Ti3CN2 (P-3m1), (10-10) surface, 7.9 Å film by optB88-vdW => work function 4.2 eV
tetragonal SrAl₄ (I4/mmm), (100) surface plane, 6.6 Å film by PBE => work function 3.5 eV; vs measured: SrAl4 (body-centred tetragonal, I4/mmm): work function 3.05 eV (film, (001) face, UPS secondary electron cutoff)
rhombohedral Ta₂Nb₂C₃ (R3m), (112̄0) surface plane, 7.8 Å film by PBEsol => work function 3.9 eV
orthorhombic TiMoTe₄ (Pmn2₁), 2D sheet, 1 layer by r²SCAN+rVV10 (remark: doubtful) => work function 5.2 eV
Rh2Cu3Al5 (Cm), (010) surface, 4.1 Å film by r2SCAN => work function 4.5 eV
monoclinic OsSbS (P2₁/c), (001) surface plane, 5.8 Å film by PBE => work function 4.6 eV
monoclinic ordered Sc₀.₆In₀.₄N (C2/m), (100) surface plane, 9.2 Å film by PBEsol => work function 5.2 eV
InGaN2 (R-3m), (10-10) surface, 5.5 Å film by LDA => work function 5.1 eV
ordered GeS₀.₅Se₀.₅, aluminum replacing germanium (Al_Ge) (next to 2 S and 1 Se) in a sheet, 6.25% Al by LAK (remark: doubtful) => work function 3.9 eV
CoPtGeSi (Pmn21), (100) surface, 8.7 Å film by optB86b-vdW => work function 4.9 eV
orthorhombic ordered Hf₀.₂₅Ti₀.₇₅ (Imm2), (100) surface plane, 9.0 Å film by PBEsol => work function 3.3 eV
monoclinic CoFe (P2₁/m), (010) surface plane, 9.9 Å film by AM05 => work function 4.7 eV
orthorhombic FeB (Pnma), (001) surface plane, 7.9 Å film by PBE => work function 4.7 eV; vs measured: FeB (Pnma): work function 3.6 eV
hcp Cu, (101̄1) surface plane, 5.9 Å film by PBEsol+D3(BJ) => work function 4.8 eV; vs measured: Cu (Fm-3m): work function 4.6 eV (typical value)
FeSi-type RuSi, (001) surface plane, 7.0 Å film by PBE => work function 4.7 eV
orthorhombic TiW₂ (Fmmm), (100) surface plane, 9.5 Å film by PBE => work function 4.1 eV
pyrite-type PdSe₂, (001) surface plane, 12.5 Å film by PBEsol => work function 4.9 eV; vs measured: PdSe2 (puckered pentagonal layered, Pbca): work function 4.88 eV (film, 20 layers, Kelvin probe force microscopy)
ZnIn₂S₄, selenium replacing sulfur (Se_S) (next to 3 Zn) in a sheet, 1 in 16 by PBE (remark: doubtful) => work function 6.4 eV
ScCu3 (I4/mmm), (100) surface, 7.9 Å film by LDA => work function 4.1 eV
La2Ni2In (P4/mbm), (100) surface, 7.5 Å film by LDA => work function 2.8 eV
RuIr (P-3m1), (0001) surface, 8.6 Å film by r2SCAN => work function 5.4 eV
monoclinic ScBN₂ (C2/m), (001) surface plane, 4.9 Å film by PBE => work function 4.5 eV
tetragonal NbP (I4₁md), (110) surface plane, 4.7 Å film by LDA => work function 4.9 eV
K2NiF4-type Sr₂MnO₄, (001) surface plane, 18.8 Å film by PBE (remark: not the ground state; doubtful) => work function 3.3 eV